Computed values

Within DFT (LDA), LiGaSe2 (I-42d, No. 122) is found to have a calculated direct gap E_g,dir of 1.998 eV. As measured, LiGaSe2 (I-42d) has a band gap of 3.4 eV (powder, optical band gap). Within PBE0@PBE, the (10-10) ordered Mg0.5Zn0.5Se surface (P63mc, No. 186) (3.6 Å thick) is found to have a calculated direct gap E_g,dir of 4.206 eV. the (001) TiO2-II surface (7.3 Å thick) was studied in hybrid DFT (HSE06), where its calculated direct gap E_g,dir equals 3.625 eV. Experiment gives bulk TiO2 (anatase, I41/amd) a smallest direct gap of 3.5 eV. Within DFT (PBEsol), the (001) HfO2 surface (Pbca, No. 61) (15.1 Å thick) is found to have a calculated direct gap E_g,dir of 3.423 eV. In experiments on bulk HfO2 (phase not stated), the smallest direct gap is 5.9 eV. the (010) MgCdZn2O4 surface (Amm2, No. 38) (7.9 Å thick) was studied in DFT (PBEsol) (remark: doubtful: the gap is so narrow that the bands may be crossed or inverted), where its calculated direct gap E_g,dir equals 0.036 eV. ordered GaP0.5As0.5 (C2/m, No. 12) was studied in DFT (LDA), where its calculated direct gap E_g,dir equals 0.638 eV. As measured, GaP0.5As0.5 (alloy, F-43m) has a smallest direct gap of 2.04 eV (polycrystal, 1e+17 carriers per cm³, 300 K, electroreflectance). Within HSE06@PBE, Sb2S3 (Pnma) is found to have a calculated direct gap E_g,dir of 1.723 eV. Experiment gives Sb2S3 (Pnma) a smallest direct gap of 1.72 eV (single crystal, direct, optical absorption). Within HSE06@PBE, the (0001) ordered Si0.5Ge0.5 surface (P-6m2, No. 187) (12.9 Å film with H-terminated surfaces) is found to have a calculated direct gap E_g,dir of 1.434 eV. W2MoS6 (Cm) was studied in DFT (PBE), where its calculated direct gap E_g,dir equals 1.520 eV. the (11-20) PbSnSSe surface (R3m, No. 160) (12.6 Å thick) was studied in rVV10, where its calculated direct gap E_g,dir equals 1.294 eV. Within HSE06@PBE, the (010) ordered Ge0.5Si0.5O2 surface (Pc, No. 7) (15.3 Å thick) is found to have a calculated direct gap E_g,dir of 3.446 eV. Within DFT (PBE), the (100) AgCuAs2Te2 surface (Pmn21, No. 31) (6.5 Å thick) is found to have a calculated direct gap E_g,dir of 0.794 eV. Within hybrid DFT (HSE06), a (100)-oriented film of MgZn2Te3 (~11 Å thick ({110} of the parent cubic lattice)) is found to have a calculated direct gap E_g,dir of 2.851 eV. the (100) Mg6SiSnGe surface (Imm2, No. 44) (9.2 Å thick) was studied in DFT (PBEsol), where its calculated direct gap E_g,dir equals 0.374 eV. A nanosheet of PbC2O4 (P-1, No. 2) (thickness of 2 layers) was studied in HSE06@PBE, where its calculated direct gap E_g,dir equals 4.354 eV. Within DFT (LDA), the (010) In2AlPAs2 surface (Cm, No. 8) (4.1 Å thick) is found to have a calculated direct gap E_g,dir of 1.743 eV. Within rev-vdW-DF2, ordered Hf0.5Zr0.5Se2 (P2/c, No. 13) is found to have a calculated direct gap E_g,dir of 0.457 eV. ZnO (F-43m) was studied in GLLB-SC, where its calculated direct gap E_g,dir equals 2.182 eV. When it is measured, the band gap is 3.27 eV (zinc blende). The (11-20) surface of GaAl4P5 (R3m) (3.9 Å film) was studied in PBE+D3(BJ), where its calculated direct gap E_g,dir equals 2.293 eV. Within GLLB-SC, the (010) ordered Sn0.5Ge0.5Te surface (Cm, No. 8) (6.4 Å thick) is found to have a calculated direct gap E_g,dir of 0.711 eV. BN (P-6m2, No. 187) was studied in HSE06@PBE, where its calculated direct gap E_g,dir equals 5.832 eV. As measured, BN (hexagonal (h-BN), P63/mmc) has a smallest direct gap of 6.4 eV (film, 300 K, photocurrent spectroscopy). Within HSE06@PBE, the (11-20) ordered ZnS0.75Se0.25 surface (P3m1, No. 156) (3.8 Å thick) is found to have a calculated direct gap E_g,dir of 4.221 eV. Within hybrid DFT (HSE06), a nanosheet of Sn2Ge2SSe3 (Pm, No. 6) (thickness of 2 layers) (remark: doubtful: the step to a band edge, which was taken from another method's bands, may not hold here) is found to have a calculated direct gap E_g,dir of 0.840 eV. The (110) surface of CsTlClI (P4mm) (10.5 Å film) was studied in HSE06@PBE, where its calculated direct gap E_g,dir equals 3.591 eV. Within PBE+D3(BJ), the (110) α-CuInSe2 surface (4.1 Å thick) is found to have a calculated direct gap E_g,dir of 1.253 eV. As measured, bulk CuInSe2 (chalcopyrite, I-42d) has a band gap of 1.02 eV. rock salt LiCl was studied in DFT (PBE), where its calculated direct gap E_g,dir equals 6.398 eV. Measurements on it find a band gap of 9.4 eV (NaCl structure). Within HSE06@PBE, the (100) Cd2HgSSe2 surface (Imm2, No. 44) (6.4 Å thick) is found to have a calculated direct gap E_g,dir of 1.996 eV. Within HSE06@PBE, the (100) surface of monoclinic GaAlO3 (C2/m) (17.7 Å film) is found to have a calculated direct gap E_g,dir of 5.158 eV. As measured, GaAlO3 (alloy, R-3c) has a band gap of 6.45 eV (film, XPS energy-loss onset). The (110) surface of rock-salt MgSe (Fm-3m) (9.7 Å film) was studied in DFT (PBE), where its calculated direct gap E_g,dir equals 0.766 eV. Measurements on bulk MgSe (zinc blende, F-43m) find a band gap of 4.05 eV (300 K). Within HSE06@PBE, beta-H2CdO2 is found to have a calculated direct gap E_g,dir of 3.733 eV. The (001) surface plane of reidite (ZrSiO4) (8.0 Å thick) was studied in DFT (PBE), where its calculated direct gap E_g,dir equals 4.091 eV. A nanosheet of Bi2Sb2SeS3Te2 (Pm, No. 6) (1-layer-thick film) was studied in PBE+D3(BJ), where its calculated direct gap E_g,dir equals 1.222 eV.